{"compound": "C12H8O4S4", "space_group": "C2221", "system": "+2.4% biaxial strain in the (001) plane, other dimensions held", "method": "HSE06+D3(BJ)", "computed band gap [eV]": 2.5}
{"compound": "Lu6Zn4CdSi", "space_group": "Cmmm", "method": "r²SCAN", "bulk modulus [GPa]": 75}
{"compound": "Ni2GeS4", "space_group": "Fd-3m", "method": "PET-OMat-S (machine-learned potential)", "volume [Å³ per atom]": 17}
{"compound": "monoclinic Ca2MnS3", "space_group": "C2/m", "system": "at a pressure of 6 GPa", "method": "HSE", "computed band gap [eV]": 2.4}
{"compound": "monoclinic Fe2P2O7", "space_group": "P2_1/c", "method": "PBEsol+U", "magnetic moment [μB per atom]": 0.7}
{"compound": "In3Ga2Sb5", "space_group": "C2/m", "method": "GGA-PBEsol", "density of states within about 0.2 eV of the Fermi level [states/eV per atom]": 0.573}
{"compound": "cubic LaZn2In", "space_group": "Fm-3m", "method": "PET-OMat-S (machine-learned potential)", "volume [Å³ per atom]": 23}
{"compound": "monoclinic RbK2Tl3I6", "space_group": "C2/m", "method": "GGA-PBEsol", "volume [Å³ per atom]": 43}
{"compound": "rhombohedral ordered Ga0.75Al0.25As0.75Sb0.25", "space_group": "R3m", "system": "+2.4% biaxial strain parallel to (0001)", "method": "GFN1-xTB (tight binding)", "energy relative to the unstrained cell [meV/atom]": 9.558, "mean in-plane stress, positive in tension [GPa]": 2.494}
{"compound": "tetragonal SrCoS2", "space_group": "P4/nmm", "method": "r²SCAN", "remark": "doubtful: the cells may be in different spin or electronic states, so their differences needn't come from the stated change", "density of states within about 0.2 eV of the Fermi level [states/eV per atom]": 0.581}
{"compound": "tetragonal CoSe", "space_group": "I4/m", "method": "HSE12", "density of states within about 0.2 eV of the Fermi level [states/eV per atom]": 0.626}
{"compound": "monoclinic NaLa2TlSe4", "space_group": "P2/m", "method": "GGA-PBEsol", "formation energy [eV per atom]": -1.5}
{"compound": "Al3P2As", "space_group": "Immm", "method": "SevenNet-l3i5 (machine-learned potential)", "bulk modulus [GPa]": 89}
{"compound": "monoclinic CuFe2Se4", "space_group": "C2/m", "method": "PET-OMat-S (machine-learned potential)", "formation energy [eV per atom]": -0.2}
{"compound": "tetragonal Pb4CdTe5", "space_group": "I4/mmm", "system": "-2% biaxial strain parallel to (001)", "method": "GGA-PBEsol", "volume [Å³ per atom]": 31}
{"compound": "monoclinic HfZr2S3Te3", "space_group": "Cm", "system": "at a pressure of 1.5 GPa", "method": "TM", "density of states within about 0.2 eV of the Fermi level [states/eV per atom]": 0.170}
{"compound": "triclinic PtPdSe3S", "space_group": "P-1", "system": "P-1 ordering, 42% unlike pairs", "method": "r2SCAN-L", "remark": "doubtful: the cells may differ in a second way, such as a distortion that only some of them made, so their differences needn't come from the stated change", "computed band gap [eV]": 0.1}
{"compound": "monoclinic CsRb2Co3F9", "space_group": "C2", "method": "PBE+U", "lattice constant a [Å]": 10.65, "lattice constant b [Å]": 6.156, "lattice constant c [Å]": 8.393, "β of the conventional cell [°]": 115.2}
{"compound": "hexagonal PuMn2", "space_group": "P6_3/mmc", "method": "GGA-PBEsol", "remark": "doubtful; without LO-TO splitting", "highest zone-center phonon [cm⁻¹]": 313}
{"compound": "triclinic SiO2", "space_group": "P1", "system": "uniaxial strain ∥ [100]: +1%", "experiment": "unstrained SiO2 (P1): volume = 14.74 Å³/atom (diffraction)", "method": "r²SCAN", "volume [Å³ per atom]": 17}
{"compound": "Y3NiAg2", "space_group": "P4/mmm", "method": "r2SCAN+rVV10", "density of states within about 0.2 eV of the Fermi level [states/eV per atom]": 0.732}
{"compound": "rhombohedral B5AlN4P2", "space_group": "R3", "method": "r²SCAN", "volume [Å³ per atom]": 9}
{"compound": "15R-SiC", "system": "uniaxial strain ∥ [1-100]: -1.6%", "experiment": "unstrained SiC (15R, R3m): band gap = 3.0 eV (indirect)", "method": "GGA-PBEsol", "computed band gap [eV]": 1.6}
{"compound": "trigonal Mg2TiO4", "space_group": "P-3m1", "experiment": "Mg2TiO4 (Fd-3m): formation enthalpy = -2164 kJ/mol (298 K)", "method": "SevenNet-l3i5+D3(BJ) (machine-learned potential)", "formation energy [eV per atom]": -2.9}
{"compound": "rhombohedral NiO", "space_group": "R-3m", "system": "uniaxial strain ∥ [1-100]: +1.5%", "method": "PBEsol+SOC", "remark": "doubtful", "electron effective mass [electron masses]": 0.92}
{"compound": "BaPdSn2", "space_group": "C2/c", "method": "PET-MAD-S 1.6 (machine-learned potential)", "energy relative to the Cmcm structure [meV/atom]": 57.95}
{"compound": "orthorhombic Nb2CoIr", "space_group": "Pmn2_1", "method": "r²SCAN", "longest distance from Ir to its first shell of neighbours [Å]": 3.414}
{"compound": "tetragonal LiLa2AuO2Te2", "space_group": "P-4m2", "system": "in the unit cell of LiLa2AuO2Se2", "method": "evGW0@r2SCAN", "computed smallest direct gap [eV]": 2.723}
{"compound": "monoclinic Pt10CoNi", "space_group": "P2/m", "method": "PET-OMat-S (machine-learned potential)", "remark": "not the ground state; without LO-TO splitting", "highest zone-center phonon [cm⁻¹]": 197}
{"compound": "cubic Ti3GeO", "space_group": "Pm-3m", "method": "SevenNet-0 (machine-learned potential)", "remark": "without LO-TO splitting", "highest zone-center phonon [cm⁻¹]": 436}
{"compound": "InAl3P3N", "space_group": "Pmm2", "method": "MS2", "volume [Å³ per atom]": 18}
{"compound": "tetragonal Fe2CoGe", "space_group": "P4/mmm", "method": "optPBE-vdW", "lowest optical phonon at the zone centre (negative if imaginary) [cm⁻¹]": 137.9}